Computed values

Q: What does HSE06@PBE give for Al2O3 (space group R3m)?
A: The calculated band gap Eg is 5.92 eV.
Experimentally, Al2O3 (phase not stated) has a band gap of 8.8 eV (direct).

Q: What does HSE06 give for the LiSbTe2(11-20) surface (space group R-3m) (4.3 Å film)?
A: The calculated band gap Eg is 1.67 eV.

Q: What does HSE06@PBE give for the ZnMgSSe(11-20) surface (space group P3m1) (10.1 Å film)?
A: The calculated band gap Eg is 3.40 eV.

Task: estimate the TPSS result for the (010) surface of In2Ga2AlP5 (space group Imm2) (7.9 Å film).
Answer: calculated band gap Eg 1.18 eV

Task: estimate the HSE06@PBE result for a (100)-oriented slab of Ga2InP2As (about 8 Å thick (on the ordered crystal's own axes), with N for the outermost As).
Answer: calculated band gap Eg 1.62 eV

Q: What does LDA give for orthorhombic silicon phosphide (space group Cmc21)?
A: The calculated band gap Eg is 1.04 eV.
Measurements on SiP (Cmc21) find a band gap of 1.71 eV.

Task: estimate the PBE result for the (0001) surface of hcp Cu (space group P63/mmc) (10.3 Å film).
Answer: calculated band gap Eg 0.00 eV
Experiment gives bulk Cu (Fm-3m) a band gap of 0 eV (a metal, no gap).

Task: estimate the HSE06@PBE result for the thortveitite-type magnesium pyroarsenate(110) surface (space group C2/m) (10.3 Å film) (remark: doubtful: differences from other cells or methods may come from unequal k-meshes, smearings or other settings).
Answer: calculated band gap Eg 5.08 eV